ZnCN2 (I-42d): calculated and measured properties

### Lattice constant c
| source | value | notes |
|---|---|---|
| GGA-PBEsol | 5.395 Å | calculated |
| HSE | 5.367 Å | calculated |
| r²SCAN | 5.411 Å | calculated |
| expt. | 5.433 Å | single crystal, 293 K, single-crystal X-ray diffraction |

### Band gap
| source | value | notes |
|---|---|---|
| GW (G0W0 from HSE06) | 6.03 eV | calculated |
| r²SCAN | 3.86 eV | calculated |
| PBE0 | 5.60 eV | calculated |
| LDA | 3.51 eV | calculated |
| mBJ | 5.18 eV | calculated |
| M06-2X | 7.06 eV | calculated |
| G0W0 from r2SCAN | 5.63 eV | calculated |
| TASK | 5.10 eV | calculated |
| GGA-PBEsol | 3.47 eV | calculated |
| DD-r2SCANH with spin-orbit coupling | 6.10 eV | calculated |
| HSE06+D3 | 4.92 eV | calculated |
| HSE | 4.90 eV | calculated |
| GW (G0W0 from r2SCAN) | 5.63 eV | calculated |
| GGA-PBE | 3.45 eV | calculated |
| expt. | 4.32 eV | indirect gap |

### Volume
| source | value | notes |
|---|---|---|
| GGA-PBEsol | 13.01 Å³/atom | calculated |
| GGA-PBE | 13.69 Å³/atom | calculated |
| HSE06+D3 | 13 Å³/atom | calculated |
| r2SCAN+D3(BJ) | 12.85 Å³/atom | calculated |
| AFQMC on the volume (with the RPA's size correction) | 13.16 Å³/atom | calculated |
| optB86b-vdW | 13.14 Å³/atom | calculated |
| MACE-MPA-0 (machine-learned potential) | 13.62 Å³/atom | calculated |
| PET-OMAD-S (machine-learned potential) | 12.98 Å³/atom | calculated |
| LDA | 12.53 Å³/atom | calculated |
| PBE0 | 13.41 Å³/atom | calculated |
| optB88-vdW | 13.43 Å³/atom | calculated |
| r²SCAN | 13.05 Å³/atom | calculated |
| HSE | 13.44 Å³/atom | calculated |
| vdW-DF2 | 14.1 Å³/atom | calculated |
| expt. | 13.16 Å³/atom | 293 K, diffraction |

### Lattice constant a
| source | value | notes |
|---|---|---|
| r²SCAN | 8.786 Å | calculated |
| HSE | 8.95 Å | calculated |
| GGA-PBEsol | 8.783 Å | calculated |
| expt. | 8.805 Å | single crystal, 293 K, single-crystal X-ray diffraction |